DFT results

antifluorite Mg2Sn (space group #225); r²SCAN+rVV10; V/N: 26 A^3/atom; vs experiment: volume 25.73 Å³/atom (diffraction)
HNa (space group #225); BLYP; V/N: 14 A^3/atom; vs experiment: volume 14.53 Å³/atom (diffraction)
Co3Nb (space group #186); PBE0; V/N: 13 A^3/atom
Fe2O9Se3 (space group #176); AM05; V/N: 15 A^3/atom; vs experiment: volume 14.04 Å³/atom (293 K, diffraction)
GeIn2Na2S6 (space group #9); r²SCAN+rVV10; V/N: 25 A^3/atom; vs experiment: volume 25.07 Å³/atom (293 K, diffraction)
delta3-MoN; PBEsol, at 300 K with vibrations, on the crystal relaxed again in that; V/N: 10 A^3/atom; vs experiment: volume 10.01 Å³/atom (diffraction)
cotunnite-type SnCl2 (space group Pnma); MACE-MPA-0 (a learned potential that was trained on PBE), at its own relaxed structure and not DFT's; V/N: 31 A^3/atom; vs experiment: volume 26.49 Å³/atom (diffraction)
ilmenite MgO3Ti; r2SCAN; V/N: 10 A^3/atom; vs experiment: volume 10.26 Å³/atom (diffraction)
FeGdO3 (space group #62); r2SCAN; V/N: 11 A^3/atom; vs experiment: volume 11.50 Å³/atom (diffraction)
1T-S2Sn; r²SCANh; V/N: 24 A^3/atom
K2O3Si (space group #14); B3LYP (remark: it relaxed far from the starting structure); V/N: 18 A^3/atom; vs experiment: volume 16.80 Å³/atom (diffraction)
Ba2Cu3O7Y (space group #47); r²SCAN, at 300 K with vibrations; V/N: 13 A^3/atom; vs experiment: volume 13.28 Å³/atom (diffraction)